Computed values

Q: What does DFT-PBEsol give for C2 Sb1 Ti3 (space group P63/mmc)?
A: The atomic volume is 12.9 A^3/atom.

As measured, B6 O13 Zn4 (I-43m) has a volume of 9.07 Å³/atom (5 K, diffraction).
Q: What does DFT-r2SCAN give for B6 O13 Zn4 (space group I-43m)?
A: The atomic volume is 9.0 A^3/atom.

Task: estimate the DFT-r2SCAN result for Cd2 Cu1 In1 Se4 (space group I-42m).
Answer: atomic volume 26.6 A^3/atom

Task: estimate the r²SCAN+rVV10 result for Bi24 Os1 S48 Sb7 (space group P1).
Answer: atomic volume 26.1 A^3/atom

Q: What does DFT-r2SCAN give for Sr6Al7O16 (space group I-43d)?
A: The atomic volume is 16.2 A^3/atom.

Q: What does DFT-r2SCAN give for Cu2 Ni15 Sc2 (space group R-3m)?
A: The atomic volume is 11.9 A^3/atom.

Task: estimate the DFT-r2SCAN result for Re2 Y1 (space group P63/mmc).
Answer: atomic volume 18.6 A^3/atom

Task: estimate the DFT-r2SCAN result for Fe2 Pd5 (space group I4/mmm).
Answer: atomic volume 14.3 A^3/atom

Q: What does DFT-r2SCAN give for Ca7AlRu16O48 (space group Cm)?
A: The atomic volume is 12.3 A^3/atom.

Task: estimate the DFT-r2SCAN result for Ce1 Ge1 K1 Se4 (space group P21).
Answer: atomic volume 30.2 A^3/atom

Q: What does DFT-r2SCAN give for Co4 O9 Ta2 (space group P-3c1)?
A: The atomic volume is 10.8 A^3/atom.

In the lab, NdVO4 (I41/amd) shows a volume of 14.39 Å³/atom (diffraction).
Task: estimate the DFT-r2SCAN result for NdVO4 (space group I41/amd).
Answer: atomic volume 14.5 A^3/atom

Task: estimate the r²SCAN+rVV10 result for Bi16 Ca16 Fe1 Mg7 (space group P1).
Answer: atomic volume 30.7 A^3/atom

As measured, Cd1 Cs1 Se3 Y1 (Cmcm) has a volume of 30.91 Å³/atom (153 K, diffraction).
Task: estimate the r²SCAN+rVV10 result for Cd1 Cs1 Se3 Y1 (space group Cmcm).
Answer: atomic volume 31.1 A^3/atom

Task: estimate the DFT-r2SCAN result for Eu1 In1 Rh1 (space group Pnma).
Answer: atomic volume 22.5 A^3/atom

Q: What does DFT-r2SCAN give for Fe1 Li2 Mg1 O13 Si5 (space group P-1)?
A: The atomic volume is 11.2 A^3/atom.